Computed values

At the hybrid DFT (HSE06) level, WPtAgAl (F-43m) shows a cell volume per atom of 15.4 Å^3/atom.
At the DFT (r2SCAN) level, Ti3RuZn2 (P4/mmm) shows a cell volume per atom of 14.9 Å^3/atom.
At the rigid-ion Morse (force field) level, SnGeO4 (P21212) shows a cell volume per atom of 10.6 Å^3/atom.
According to DFT (PBEsol), TaNbMo8 (Cmmm) has a cell volume per atom of 15.7 Å^3/atom.
At the PBE0 level, Mo3WO12 (Cm) shows a cell volume per atom of 14.0 Å^3/atom.
According to PET-OMAD-S (machine-learned potential), MgYAu2 (Fm-3m) has a cell volume per atom of 19.9 Å^3/atom.
Measurements on BeO (P63mc) find a volume of 6.90 Å³/atom (diffraction). At the r²SCAN+D3(BJ) level, wurtzite beryllium monoxide (P63mc) shows a cell volume per atom of 6.8 Å^3/atom.
At the hybrid DFT (HSE06) level, Pb2SiGe3 (Cm) (P = 4 GPa) shows a cell volume per atom of 25.9 Å^3/atom.
According to DFT (PBEsol), Hg2Zn3SSe4 (R3m) (under biaxial strain of +3.6% in the (11-20) plane) has a cell volume per atom of 25.1 Å^3/atom.
At the PET-OMat-S+D3(BJ) (machine-learned potential) level, BaSeO3 (P21/m) shows a cell volume per atom of 17.8 Å^3/atom.
At the DFT (PBEsol) level, Y2Ni2Si (Immm) shows a cell volume per atom of 17.3 Å^3/atom.
At the DFT (PBEsol) level, Sn2Ge3C (Cm) shows a cell volume per atom of 21.9 Å^3/atom.
As measured, unstrained Si (Fd-3m) has a volume of 20.02 Å³/atom (298 K, diffraction). According to hybrid DFT (HSE06), open-framework elemental silicon (Si24) (+1.6% uniaxial deformation along [010]) has a cell volume per atom of 21.8 Å^3/atom.
According to MACE-MPA-0 (machine-learned potential), Zr2CuAs4 (P-4m2) has a cell volume per atom of 18.4 Å^3/atom.
Experiment gives SrSnO3 (Pnma) a volume of 13.07 Å³/atom (diffraction). According to rigid-ion Morse (force field), tetragonal SrSnO3 (I4/mcm) has a cell volume per atom of 13.4 Å^3/atom.
Experiment gives MgSiP2 (I-42d) at ambient pressure a volume of 20.65 Å³/atom (diffraction). According to DFT (PBEsol), chalcopyrite magnesium silicon diphosphide (P = 1.5 GPa) has a cell volume per atom of 20.3 Å^3/atom.